formula, symmetry, case, functional, remark, result, expt.
F1 Na2 O2 Rh1, P-3m1, -, r²SCAN, -, density 5.006 g/cm³; mean distance to the nearest neighbour 2.170 Å; lattice constant a 3.139 Å; lattice constant c 7.772 Å; mean distance from the Na site to its 6 nearest neighbours 2.312 Å, -
Bi1 Ca1 Cl1 Mg1, R-3m, -, HSE06+D3, -, density 4.606 g/cm³; mean distance to the nearest neighbour 2.880 Å; lattice constant a 4.681 Å; lattice constant c 35.19 Å; mean distance from the Bi site to its 7 nearest neighbours 3.081 Å, -
Ag1 Au1 Rb2 Te2, P-6m2, -, r²SCAN, -, density 5.920 g/cm³; mean distance to the nearest neighbour 3.099 Å; lattice constant a 4.772 Å; lattice constant c 10.40 Å; mean distance from the Rb site to its 12 nearest neighbours 3.788 Å, -
Ba1 Ca1 O6 Ra1 W1, F-43m, -, r²SCAN, -, density 7.510 g/cm³; mean distance to the nearest neighbour 2.178 Å; lattice constant a 8.455 Å; mean distance from the W site to its 6 nearest neighbours 1.928 Å, -
Li1 Na1 Nb2 O4, P-3m1, "(1,1) superlattice", GGA-PBEsol, -, density 5.745 g/cm³; mean distance to the nearest neighbour 2.148 Å; lattice constant a 2.919 Å; lattice constant c 10.96 Å; mean distance from Li to its 6 nearest neighbours 2.117 Å; mean distance from Na to its 6 nearest neighbours 2.316 Å, -
Ca2 La1 Se6 Ta1, R-3, -, r²SCAN, -, density 5.043 g/cm³; mean distance to the nearest neighbour 2.696 Å; lattice constant a 7.382 Å; lattice constant c 18.29 Å; mean distance from the Ca site to its 6 nearest neighbours 2.973 Å, -
Cd2 Ti1, P6/mmm, -, r²SCAN, -, density 7.641 g/cm³; mean distance to the nearest neighbour 2.839 Å; lattice constant a 4.759 Å; lattice constant c 3.021 Å; mean distance from the Cd site to its 11 nearest neighbours 3.009 Å, -
Ba2 La1 Nb1 O6, R-3, -, r²SCAN, -, density 6.176 g/cm³; mean distance to the nearest neighbour 2.185 Å; lattice constant a 6.159 Å; lattice constant c 14.79 Å; mean distance from the Nb site to its 6 nearest neighbours 2.005 Å, -
SrMoO4, R-3m, -, r²SCAN, -, density 5.666 g/cm³; mean distance to the nearest neighbour 2.050 Å; lattice constant a 3.730 Å; lattice constant c 18.07 Å; mean distance from the Mo site to its 2 nearest neighbours 1.844 Å, SrMoO4 (I41/a): density = 4.662 g/cm³ (298 K)
cesium nitrite (CsNO2), Imm2, -, HSE, -, density 2.847 g/cm³; mean distance to the nearest neighbour 1.724 Å; lattice constant a 4.727 Å; lattice constant b 6.215 Å; lattice constant c 7.105 Å; mean distance from the Cs site to its 7 nearest neighbours 3.221 Å, "CsNO2 (cubic, Pm-3m): density = 3.5 g/cm³"
iridium monoboride (IrB), Cmcm, -, r²SCAN, -, density 16.23 g/cm³; mean distance to the nearest neighbour 2.068 Å; lattice constant a 3.233 Å; lattice constant b 7.241 Å; lattice constant c 3.551 Å; mean distance from the Ir site to its 7 nearest neighbours 2.340 Å, -
Hf1 La1 Pd2, P4/mmm, -, r²SCAN, -, density 10.39 g/cm³, -
L21 VNi2Sn, -, -, r²SCAN, -, density 8.748 g/cm³; mean distance to the nearest neighbour 2.606 Å; lattice constant a 6.018 Å; mean distance from the V site to its 8 nearest neighbours 2.606 Å, a = 6.035 Å (diffraction)
Cu1 In1 Pt1 Sc1, F-43m, -, r²SCAN, -, density 10.26 g/cm³; mean distance to the nearest neighbour 2.802 Å; lattice constant a 6.471 Å; mean distance from the Cu site to its 8 nearest neighbours 2.802 Å, -
Br5 Cs2 I1 Th1, Cm, -, r²SCAN, -, density 4.553 g/cm³; mean distance to the nearest neighbour 3.107 Å; lattice constant a 14.21 Å; lattice constant b 8.036 Å; lattice constant c 6.544 Å; β of the conventional cell 90.80 °, -
Ba2 Ga1 Mg3, R-3m, -, GGA-PBEsol, -, density 3.893 g/cm³; mean distance to the nearest neighbour 3.321 Å; lattice constant a 6.279 Å; lattice constant c 15.64 Å; mean distance from the Ga site to its 6 nearest neighbours 3.175 Å, -
MnPd7, Fm-3m, -, r²SCAN, not the ground state, density 11.12 g/cm³; mean distance to the nearest neighbour 2.764 Å; lattice constant a 7.817 Å; mean distance from the Pd site to its 12 nearest neighbours 2.764 Å, -
Sr2ScO4, I4/mmm, -, r²SCAN, -, density 4.503 g/cm³; mean distance to the nearest neighbour 2.169 Å; lattice constant a 4.068 Å; lattice constant c 12.67 Å; mean distance from the Sc site to its 6 nearest neighbours 2.062 Å, -
Au1 In1 O2, P6_3/mmc, -, r²SCAN, -, density 9.676 g/cm³; mean distance to the nearest neighbour 2.083 Å; lattice constant a 3.319 Å; lattice constant c 12.37 Å; mean distance from the Au site to its 2 nearest neighbours 2.050 Å, -
S5 Se1 Ta1 Zr2, P3m1, -, rVV10, -, density 4.990 g/cm³; mean distance to the nearest neighbour 2.584 Å; lattice constant a 3.534 Å; lattice constant c 18.54 Å; mean distance from the Zr site to its 6 nearest neighbours 2.617 Å, -
PtCu4, I4/m, -, r²SCAN, -, density 12.10 g/cm³; mean distance to the nearest neighbour 2.538 Å; lattice constant a 5.771 Å; lattice constant c 3.701 Å; mean distance from the Pt site to its 12 nearest neighbours 2.603 Å, -
La1 N3 Zr2, I4/mmm, -, r²SCAN, -, density 7.099 g/cm³; mean distance to the nearest neighbour 2.253 Å; lattice constant a 3.439 Å; lattice constant c 14.37 Å; mean distance from the La site to its 6 nearest neighbours 2.477 Å, -
Cu2CdSnS2TeSe, P1, -, r²SCAN, -, density 5.418 g/cm³; mean distance to the nearest neighbour 2.406 Å; lattice constant a 5.800 Å; lattice constant b 5.827 Å; lattice constant c 6.984 Å; mean distance from Se to its 4 nearest neighbours 2.555 Å, -
Na3Sr2CaAsSb2, Amm2, -, HSE, -, density 3.778 g/cm³; mean distance to the nearest neighbour 3.116 Å; lattice constant a 4.719 Å; lattice constant b 13.84 Å; lattice constant c 8.114 Å; mean distance from Sr to its 11 nearest neighbours 3.566 Å, -
Al1 Ge1 Zr4, I422, -, r²SCAN, -, density 6.284 g/cm³; mean distance to the nearest neighbour 2.827 Å; lattice constant a 6.737 Å; lattice constant c 5.408 Å; mean distance from the Zr site to its 15 nearest neighbours 3.272 Å, -
lanthanum yttrium oxide (LaYO3), P3m1, "(3,3) superlattice", r²SCAN, -, density 6.112 g/cm³; mean distance to the nearest neighbour 2.348 Å; lattice constant a 3.804 Å; lattice constant c 17.94 Å; mean distance from La to its 7 nearest neighbours 2.503 Å; mean distance from Y to its 7 nearest neighbours 2.410 Å, -
Ba2Cu3O5, Cmmm, -, r²SCAN, -, density 6.062 g/cm³; mean distance to the nearest neighbour 2.076 Å; lattice constant a 3.980 Å; lattice constant b 19.46 Å; lattice constant c 3.858 Å; mean distance from Ba to its 8 nearest neighbours 2.774 Å, -
Mo1 N4 Ti3, P-6m2, -, r²SCAN, -, density 6.298 g/cm³; mean distance to the nearest neighbour 2.136 Å; lattice constant a 5.746 Å; lattice constant c 2.725 Å; mean distance from the Ti site to its 6 nearest neighbours 2.142 Å, -
Al4 Ti1, I4/mmm, -, GGA-PBEsol, -, density 3.225 g/cm³; mean distance to the nearest neighbour 2.793 Å; lattice constant a 2.793 Å; lattice constant c 20.57 Å; mean distance from the Ti site to its 12 nearest neighbours 2.805 Å, -
Na2CaCl4, C2/m, -, r²SCAN, -, density 2.100 g/cm³; mean distance to the nearest neighbour 2.708 Å; lattice constant a 14.18 Å; lattice constant b 4.051 Å; lattice constant c 6.979 Å; β of the conventional cell 116.0 °, -
Ag1 Al2 Na1 S2 Te2, C2, -, r²SCAN, -, density 3.983 g/cm³; mean distance to the nearest neighbour 2.467 Å; lattice constant a 8.699 Å; lattice constant b 10.57 Å; lattice constant c 6.068 Å; β of the conventional cell 131.1 °, -
Sn6SiC, P3m1, -, r²SCAN, -, density 5.513 g/cm³; mean distance to the nearest neighbour 2.525 Å; lattice constant a 4.279 Å; lattice constant c 14.29 Å; mean distance from the Sn site to its first shell of neighbours 2.681 Å, -